Computed values

(112̄0) AgIn surface in P6̄m2, no. 187, 7.9 Å film
functional: LDA
remark: doubtful
density of electronic states g(E) within roughly 0.2 eV on either side of the Fermi level: 0.311 states/eV per atom

gallite (CuGaS₂), (110) facet, 3.8 Å film
functional: PET-MAD-S 1.6 (machine-learned potential)
surface energy γ: 0.5 J/m2

PbSiN2 in P3m1
functional: PBE+D3(BJ)
remark: without LO-TO splitting
highest Γ-point phonon frequency: 927 cm-1

(110) zincblende SnC surface, 5.3 Å film, hydrogen-capped
functional: GGA-PBEsol
surface energy γ relative to the bulk crystal and gas-phase H₂: -0.224 J/m2

BaSn5, (11-20) film, about 8 Å thick, with Pb for the outermost Sn
functional: LDA
workfunction: 3.9 eV

Ge₂Sc₂Te₅ in P3̄m1, no. 164, neutral Teᵢ, 36-atom cell
functional: rVV10
greatest distance moved by any host atom: 0.283 Å

TaWMo2Se8 in Pmm2, neutral Mo vacancy (site 1 of 2), 24-atom cell, from the pure elements
functional: optB88-vdW
remark: doubtful: it includes the strain energy of another functional's geometry
formation enthalpy: 3.4 eV

(112̄0) InGaNAs surface in R3m, no. 160, 3.8 Å film
functional: WC
ionisation energy: 5.3 eV

FeSb₂, slab model of the (010) surface, about 13 Å thick, with Sn for the outermost Sb
functional: GGA-PBEsol
remark: doubtful
mean nearest-neighbour (NN) spacing: 2.509 Å
distance between the outermost atomic planes: 11.18 Å
distance from a substituted site to the nearest host atom in the film: 2.503 Å

SiC₇ in P4̄2m, no. 111, neutral V_Si, under +0.8% of biaxial strain in the (001) plane, 32-atom cell
functional: HSE
remark: doubtful
theoretical largest spacing between adjacent energy levels near the Fermi level: 0.790 eV

In₂Cu in Fm3̄m, no. 225
functional: GGA-PBEsol
remark: doubtful
density of electronic states g(E) within roughly 0.4 eV on either side of the Fermi level: 0.318 states/eV per atom

γ-Si₃N₄ in Fd3̄m, no. 227, neutral V_Si (4-fold site), 28-atom cell, N-rich
functional: PBE+D3(BJ)
remark: doubtful: it includes the strain energy of another functional's geometry
formation enthalpy: 7.2 eV

TaNbCN in R3m, no. 160, neutral Oᵢ, 28-atom cell, from the pure elements
functional: GGA-PBE
remark: doubtful: it includes the strain energy of another functional's geometry
formation enthalpy: 0.8 eV

(100) beta-Ga₂O₃ surface, 17.9 Å film
functional: HSE06@PBE
conduction band minimum below the vacuum level: 4.4 eV
experiment: electron affinity = 4 eV (single crystal, (100) face, photoemission spectroscopy)

Sn₂GeSi in P3m1, no. 156, neutral V_Sn (next to 1 Ge and 3 Sn), 32-atom cell, from the pure elements
functional: PBEsol+D3(BJ)
remark: doubtful: it includes the strain energy of another functional's geometry
formation enthalpy: 1.1 eV

PtNiSiGe in P2₁, no. 4
functional: PET-OMat-S (machine-learned potential)
cell volume per atom: 15 Å^3/atom

MgYRu in Cmcm, no. 63
functional: PET-OMAD-S (machine-learned potential)
remark: doubtful: it relaxed to a cell whose proportions differ from the given one's by over 8%
lowest optical phonon frequency at Γ (imaginary shown as negative): -56.63 cm-1

3R-MoSSe, isolated sheet, 4 layers
functional: PBE+D3(BJ)
remark: doubtful
ionisation energy: 5.7 eV

Sn₂GeZnO₄ in Pm, no. 6
functional: HSE06@PBE
theoretical lowest direct band-gap energy E_dir: 2.564 eV

PdSe2 in Pa-3, (010) surface, 9.4 Å film
functional: PET-OMAD-S (machine-learned potential)
surface energy γ: 0.3 J/m2

(001) rocksalt CdO surface, 9.4 Å film
functional: GGA-PBEsol
surface energy γ: 0.7 J/m2
experiment: CdO (Fm-3m): mean surface energy = 0.5 J/m² (rough surface enthalpy from heat of dissolution of powder, heat of solution calorimetry)

L21-TiNi₂Al
functional: PET-OMat-S (machine-learned potential)
cell volume per atom: 13 Å^3/atom

(100) WGeSi surface in C2/m, no. 12, 16.0 Å film
functional: PET-OMAD-S (machine-learned potential)
surface energy γ: 2.0 J/m2

3R-MoS₂, isolated sheet, 2 layers
functional: HSE
remark: doubtful: the step to a band edge, which was taken from another method's bands, may not hold here
conduction band minimum below the vacuum level: 4.0 eV
experiment: MoS2 (P63/mmc): electron affinity = 4 eV